Calculations on ThS2 in P-3m1 with HSE06+D3 yield a volume of 28.1 Å³/atom. When ThS2 (Pnma) is measured, the volume is 22.29 Å³/atom (diffraction).